We ran PBE+D3(BJ) on Sr2CuO4 (001) in I4/mmm, no. 139 (6.0 Å film) (remark: doubtful) and found that its D(E) averaged from about 0.2 eV below to about 0.2 eV above EF is 0.473 states/eV per atom. We ran MACE-MPA-0 (machine-learned potential) on MgAg2Cd (110) in Fm-3m, no. 225 (4.7 Å film) and found that its specific surface energy is 0.68 J m-2. When the (100) surface of CoPtGeSi in P21 (9.6 Å film) is calculated with PBE, the specific surface energy is 0.68 J m-2. When PdSn4 (110) in Ccce, no. 68 (11.2 Å film) is calculated with PET-OMAD-S (machine-learned potential), the specific surface energy is 0.65 J m-2. We ran rVV10 on SnGeS4 in I41/a, no. 88 and found that its enthalpy of formation is -0.43 eV/atom. Experimentally, ZnTiO3 (R-3) has a band gap of 3.06 eV. When zinc metatitanate (ZnTiO3) in Pna21, no. 33 is calculated with HSE06, the theoretical widest band gap in the vicinity of the Fermi level is 4.488 eV and the theoretical ε(lowest unoccupied) − ε(highest occupied) is 4.488 eV. We ran r²SCAN on TiHfSe4 in P-3m1 and found that its D(E) averaged from about 0.4 eV below to about 0.4 eV above EF is 0.164 states/eV per atom. When In2NP (11-20) in P3m1, no. 156 (5.8 Å film) is calculated with LDA (remark: doubtful: it includes the strain energy of another functional's geometry), the specific surface energy is 0.75 J m-2. Experiment gives MoTe2 (P21/m) a = 6.32, b = 3.469, c = 13.86 Å (1T' monoclinic, single crystal, 300 K, single-crystal X-ray diffraction, on the paper's own axes) and a density of 7.67 g/cm³ (β, monoclinic). When molybdenum ditelluride (MoTe2) in P21/m, no. 11 is calculated with PBE+D3(BJ), the cell parameter a is 6.331 angstrom, the b is 3.461 angstrom, the unit cell dimension c is 13.20 angstrom, the D_calc is 8.085 g/cm^3, the mean nearest-neighbour distance is 2.722 angstrom and the β (conventional cell) is 94.12 °. When NiTeSe (11-20) in P3m1, no. 156 (3.7 Å film) is calculated with revPBE, the specific surface energy is 0.36 J m-2. When the (110) surface of B2 ScRu in Pm-3m (4.5 Å film) is calculated with r²SCAN, the electron work function is 4.06 eV. We ran PBE on Al2PAs (11-20) in P3m1, no. 156 (7.9 Å film) and found that its mean nearest-neighbour distance is 2.374 angstrom, its slab thickness between the outermost nuclei is 6.578 angstrom and its shortest interatomic distance d_min is 2.322 angstrom. When Co (Fm-3m) is measured, the mean surface energy is 2.282 J/m² (high temperature, near melting point). When the (110) surface plane of cobalt (Co) in Fm-3m, no. 225 (13.7 Å film) is calculated with PET-OMat-S (machine-learned potential), the specific surface energy is 2.50 J m-2. When substitutional germanium on the arsenic site (site 4 of 5) in Al7P2As5 in R3m, no. 160 (1 in 15) is calculated with PBE+D3(BJ) (remark: doubtful: it includes the strain energy of another functional's geometry), the substitutional energy is 1.88 eV. Experimentally, NiAs2 (Pnnm) has a volume of 16.29 Å³/atom (diffraction). When marcasite-type nickel diarsenide is calculated with LDA, the mean atomic volume is 15.6 Å³/atom. We ran LDA on the (100) surface of In2SeS in Pmn21 (4.0 Å film) and found that its theoretical band gap Eg is 1.13 eV.